Calculated properties

Crystal & Space group & Case & Functional & Remark & Result & experimental value \\
\hline
InYOSe2 & P4/nmm & - & r2SCAN+SOC & - & hole mass (harmonic mean over directions) 0.539 m_e & - \\
V2MnBaK2O8 & P-3m1 & +1% biaxial strain in the (11-20) plane & MACE-MPA-0 (machine-learned potential) & - & volume 15.8 Å³ per atom & unstrained V2MnBaK2O8 (P-3m1): volume 15.02 Å³/atom (293 K, diffraction) \\
Mo3W2Ta3 & Immm & +2.4% uniaxial strain along [010], other dimensions held & OFR2 & - & density of states within about 0.2 eV of the Fermi level 0.490 states/eV per atom & - \\
AuAgK8Br6 & Immm & - & DFT (PBEsol) & - & mean electron effective mass 0.58 electron masses & - \\
CrMo2Zr2C5 & R3m & -1% uniaxial strain along [0001] & r2SCAN meta-GGA & - & mean transverse strain 0.249 % & - \\
MnPd2In & Fm-3m & +1% biaxial strain in the (001) plane & PBEsol+SOC & - & density of states within about 0.2 eV of the Fermi level 0.482 states/eV per atom; largest spin moment on one atom 3.862 μB; largest orbital moment on one atom, in size 0.011 μB & unstrained MnPd2In (Fm-3m): ordered moment 4.3 μB (powder, for Mn, neutron diffraction) \\
AuYO2 & P6_3/mmc & +3% uniaxial strain along [11-20], other dimensions held & DFT (PBEsol) & - & static dielectric constant 12.6 & - \\
CuCo3CaB & P6/mmm & -0.75% biaxial strain in the (0001) plane & PET-OMat-S (machine-learned potential) & - & volume 12.6 Å³ per atom & - \\
GaInSc2O6 & R-3 & R-3 order with 33% unlike pairs & DFT-LDA & doubtful: it includes the strain energy of another functional's geometry & formation energy -2.88 eV per atom & - \\
Pt2ZrLi & P4/mmm & - & DFT (PBEsol) & doubtful & Young's modulus (Hill average) 144.7 GPa; Poisson's ratio (Hill average) 0.346; longitudinal speed of sound in a polycrystal 4.221 km/s & - \\
MoW2ZrC4 & C2/m & - & MACE-MPA-0 (machine-learned potential) & - & shear modulus (Hill average) 143.0 GPa; Young's modulus (Hill average) 367.1 GPa; Poisson's ratio (Hill average) 0.284; longitudinal speed of sound in a polycrystal 6.468 km/s; transverse speed of sound in a polycrystal 3.554 km/s; elastic Debye temperature 529.5 K & - \\
Ni2ZrAs2 & I4/mmm & on the lattice of ZrNi2P2 & r2SCAN meta-GGA & - & mean distance to the nearest neighbour 2.336 Å; mean distance from the As site to its 5 nearest neighbours 2.226 Å & - \\
In2Ga2AlSb5 & C2221 & -0.5% biaxial strain in the (001) plane & r2SCAN meta-GGA & - & longest distance from Al to its first shell of neighbours 2.674 Å & - \\
NbW2Pt2Al4 & C222 & at 4 GPa & r2SCAN meta-GGA & - & volume 15.2 Å³ per atom & - \\
Pd15Nb2HfSi3 & Cmmm & -0.8% uniaxial strain along [010] & r2SCAN meta-GGA & - & theoretical band gap 0.00 eV & - \\
NiRuPtSi3 & Pm & - & DFT (PBEsol) & - & volume 12.9 Å³ per atom & - \\